DFT results

PBEsol run on HgZnS₂ (space group P-6m2) finished: formation energy = -0.28 eV per atom
rigid-ion Morse (force field) run on tetragonal perovskite BaTiO₃, (100) plane strained biaxially by -0.75% (remark: doubtful) finished: volume = 12.7 Å³ per atom; vs measured: unstrained BaTiO3 (P4mm): volume = 12.85 Å³/atom (diffraction)
PBEsol run on ZrPdSi₄ (space group Amm2) finished: volume = 15.3 Å³ per atom
PET-MAD-S 1.6 (machine-learned potential) run on SiGe (space group I-4m2) finished: volume = 16.9 Å³ per atom
PBEsol run on Sr₃HfTi₂O₉ (space group P-3m1), (0001) plane strained biaxially by +3% finished: lattice constant a = 5.767 Å, lattice constant c = 6.733 Å, density = 5.832 g/cm³, mean distance to the nearest neighbour = 2.140 Å, shortest distance from Ti to its first shell of neighbours = 1.966 Å, longest distance from Ti to its first shell of neighbours = 1.992 Å
PBEsol run on KScHf₂O₆ (space group Amm2), under 5 GPa finished: hole mass (harmonic mean over directions) = 1.728 m_e
PET-OMat-S (machine-learned potential) run on L21 Co₂VSi finished: formation energy = -0.43 eV per atom
MACE-MPA-0 (machine-learned potential) run on CsRbSnI6 (space group P4/nmm) (remark: doubtful) finished: energy relative to the F-43m order = -0.165 meV/atom
SevenNet-0 (machine-learned potential) run on SnGeO₄ (space group Pnc2) finished: volume = 11.0 Å³ per atom
rVV10 run on SnSO₄ (space group Pnma), under 6 GPa (remark: without LO-TO splitting) finished: highest zone-center phonon = 1145 cm⁻¹
r2SCAN run on RhPtAl₂ (space group P4/mmm), (001) plane strained biaxially by -0.75% finished: volume = 13.7 Å³ per atom
r2SCAN run on BaSr₂TiWO₈ (space group R3m) finished: calculated band gap = 3.80 eV